Within r2SCAN+D3(BJ), Nb at the Pt position (site 1 of 2) in trigonal SnPt3Se8 (space group P-3m1) (site fraction 1/9) is found to have a unit-cell edge length a of 3.730 Å, a unit-cell edge length c of 22.66 Å, an avg. dopant–NN distance (6 neighbors) of 2.640 Å and a relative change in volume per atom of 1.781 %.

Cl at the O position in tetragonal MoOBr4 (space group I4) (site fraction 1/5) was studied in r2SCAN+rVV10, where its unit-cell edge length a equals 8.886 Å, its unit-cell edge length c equals 4.095 Å, its mean nearest-neighbor distance dNN of the dopant site equals 2.317 Å and its relative change in volume per atom equals 4.161 %.

Within r²SCAN, Ni at the Al position in Cu2Sb-type manganese aluminum germanide (space group P4/nmm) (site fraction 1/8) is found to have a unit-cell edge length a of 3.824 Å, a unit-cell edge length c of 5.997 Å, an avg. dopant–NN distance (9 neighbors) of 2.594 Å and a relative change in volume per atom of -1.456 %.

Within r²SCAN, Ge at the C position in monoclinic Ti3CN2 (space group P2_1/m) (site fraction 1/4) is found to have a unit-cell edge length a of 4.351 Å, a b-axis lattice constant of 4.342 Å, a unit-cell edge length c of 6.852 Å, an avg. dopant–NN distance (6 neighbors) of 2.332 Å and a relative change in volume per atom of 5.695 %.

Within HSE, tetragonal CsLiMgS2 (space group I-4m2) is found to have a unit-cell edge length a of 4.193 Å, a unit-cell edge length c of 14.20 Å, a density ρ of 3.036 g cm⁻³, a mean NN distance of 2.714 Å and a shortest interatomic distance d_min of 2.460 Å.

Se at the Mo position in rhombohedral molybdenum disulphide (site fraction 1/12) was studied in r2SCAN+D3(BJ), where its unit-cell edge length a equals 3.214 Å, its unit-cell edge length c equals 18.27 Å, its avg. dopant–NN distance (6 neighbors) equals 2.504 Å and its relative change in volume per atom equals 1.830 %.

orthorhombic Ba2Ag3GaAl4 (space group C222) was studied in r²SCAN, where its unit-cell edge length a equals 6.485 Å, its b-axis lattice constant equals 6.492 Å and its unit-cell edge length c equals 11.14 Å.

Within r²SCAN, Sc at the Zr position in monoclinic Al4Zr2C5 (space group C2/m) (site fraction 1/6) is found to have a unit-cell edge length a of 5.790 Å, a b-axis lattice constant of 3.342 Å, a unit-cell edge length c of 13.78 Å, an avg. dopant–NN distance (6 neighbors) of 2.386 Å and a relative change in volume per atom of -0.108 %.

Within GGA-PBEsol, Eu at the In position (site 2 of 2) in trigonal InGa2N2As (space group P3m1) (site fraction 1/8) is found to have a unit-cell edge length a of 3.560 Å, a unit-cell edge length c of 17.84 Å, an avg. dopant–NN distance (4 neighbors) of 2.297 Å and a relative change in volume per atom of 0.794 %.

Within r²SCAN, Cd at the Bi position (3-fold site) in pilsenite (Bi4Te3) (site fraction 1/16) is found to have a unit-cell edge length a of 4.462 Å, a unit-cell edge length c of 43.12 Å, an avg. dopant–NN distance (3 neighbors) of 2.934 Å and a relative change in volume per atom of -1.504 %.

Within r2SCAN+rVV10, hexagonal tin(II) bromide (space group P6_3/m) is found to have a unit-cell edge length a of 12.35 Å and a unit-cell edge length c of 4.326 Å. Experimentally, it has a = 12.282, c = 4.357 Å (hexagonal, single crystal, X-ray diffraction).

Within r²SCAN, N substituting for B in Ta5GaB2 (space group Fmmm) (1 in 8) is found to have a unit-cell edge length a of 8.891 Å, a b-axis lattice constant of 8.821 Å, a unit-cell edge length c of 11.55 Å, a mean nearest-neighbor distance dNN of the dopant site of 2.270 Å and a relative change in volume per atom of -0.718 %.

rhombohedral SrNiH6 (space group R-3m) was studied in HSE, where its unit-cell edge length a equals 4.702 Å, its unit-cell edge length c equals 11.83 Å, its density ρ equals 3.350 g cm⁻³, its mean NN distance equals 1.625 Å and its shortest interatomic distance d_min equals 1.483 Å.

Within r²SCAN, Cd at the In position (site 2 of 2) in tetragonal In3AlSb4 (space group I-42m) (site fraction 1/12) is found to have a unit-cell edge length a of 6.431 Å, a unit-cell edge length c of 12.97 Å, an avg. dopant–NN distance (4 neighbors) of 2.805 Å and a relative change in volume per atom of -0.277 %.

Within r²SCAN, Pt substituting for Fe in FeMnAl2 (space group P4/mmm) (1 in 8) (remark: doubtful: the cells may be in different spin or electronic states, so their differences needn't come from the stated change) is found to have a unit-cell edge length a of 2.916 Å, a unit-cell edge length c of 6.130 Å, an avg. dopant–NN distance (8 neighbors) of 2.551 Å and a relative change in volume per atom of 4.654 %.

Within GGA-PBEsol, a slab model of the (10-11) surface of molybdenum(III) oxide (approximately 10 Å thick) is found to have a unit-cell edge length a of 4.631 Å, a b-axis lattice constant of 11.42 Å, a mean NN distance of 1.987 Å and a distance between the outermost atomic planes of 8.986 Å.

orthorhombic Si5C (space group Cmc2_1) was studied in r²SCAN, where its unit-cell edge length a equals 3.563 Å, its b-axis lattice constant equals 9.810 Å and its unit-cell edge length c equals 12.23 Å.

Within r²SCAN, Nb at the Ge position in Cr3Si-type V3Ge (site fraction 1/8) is found to have a unit-cell edge length a of 4.751 Å, an avg. dopant–NN distance (12 neighbors) of 2.696 Å and a relative change in volume per atom of 0.987 %.

Within HSE, rhombohedral Ag3TeSe3Br (space group R3m) is found to have a unit-cell edge length a of 8.236 Å and a unit-cell edge length c of 11.96 Å.

Cd substituting for Ta in C15 TaV2 (space group Fd-3m) (1 in 8) was studied in r²SCAN, where its unit-cell edge length a equals 7.123 Å, its avg. dopant–NN distance (16 neighbors) equals 3.047 Å and its relative change in volume per atom equals 0.909 %.

Within GGA-PBEsol, Mg5Pt3 (space group P-1) is found to have a unit-cell edge length a of 5.374 Å, a b-axis lattice constant of 7.516 Å and a unit-cell edge length c of 7.690 Å.

Within GGA-PBEsol, cubic TbHg (space group Pm-3m) is found to have a unit-cell edge length a of 3.689 Å, a density ρ of 11.89 g cm⁻³, a mean NN distance of 3.195 Å and a shortest interatomic distance d_min of 3.195 Å. When it is measured, a = 3.69 Å (diffraction).

Within r²SCAN, Co at the Ag position in B11 TiAg (site fraction 1/16) is found to have a unit-cell edge length a of 2.884 Å, a unit-cell edge length c of 8.187 Å, an avg. dopant–NN distance (12 neighbors) of 2.908 Å and a relative change in volume per atom of -0.649 %.

Within r²SCAN, N at the S position in cubic Pd3Sn2S2 (space group I2_13) (site fraction 1/8) is found to have a unit-cell edge length a of 8.186 Å, an avg. dopant–NN distance (3 neighbors) of 2.045 Å and a relative change in volume per atom of -1.445 %.